First-principles data

r2SCAN+D3 predicts that rhombohedral ClNZr (space group R-3m, no. 166) has a computed direct band gap of 2.45 eV. Experimentally, it has a smallest direct gap of 3.4 eV (at an unstated temperature, by optical absorption).
HSE06 predicts that orthorhombic Bi3Te10Tl5Tm2 (space group Cmcm, no. 63) (remark: 4f levels left out) has a computed direct band gap of 0.81 eV.
PBE force theorem, Monte Carlo gives cubic HNi8 (space group Fm-3m, no. 225) (transition: Curie) a T_C from force-theorem J_ij of 295 K.
G₀W₀@r2SCAN predicts that Ag3VS4 (space group P-43m) has an offset of the lowest direct bandgap above the fundamental bandgap in one-shot GW before excitonic corrections of 0.19 eV.
r2SCAN+D4 predicts that hexagonal AsI3 (space group P63, no. 173) has a computed energy gap of 2.3 eV. Measurements on AsI3 (R-3) find a band gap of 2.08 eV (293 K, indirect, optical absorption).
r2SCAN predicts that cubic GeMgNi2 (space group Fm-3m, no. 225) has a formation enthalpy of -0.2 eV per atom.
r2SCAN gives CaAu2Al (space group R-3m) a formation enthalpy of -0.7 eV per atom.
PBE linear response gives cubic CoRh2Zn (space group Fm-3m, no. 225) (transition: Curie) a θ_CW (linear response) of 979 K and a linear-response magnon bandwidth W of 167 meV.
r2SCAN+U gives orthorhombic CoCsF6V (space group Imma, no. 74) a formation enthalpy of -3.0 eV per atom.
r2SCAN gives trigonal CdCrKO3 (space group P3m1, no. 156) a formation enthalpy of -1.7 eV per atom.
r2SCAN predicts that monoclinic Mn2O3 (space group C2/c, no. 15) has a volume of 10 A^3/atom. As measured, Mn2O3 (Ia-3) has a volume of 10.43 Å³/atom (diffraction).
PBE gives CaCu5-type Fe5Th a volume of 15 A^3/atom. When it is measured, the volume is 15.34 Å³/atom (diffraction).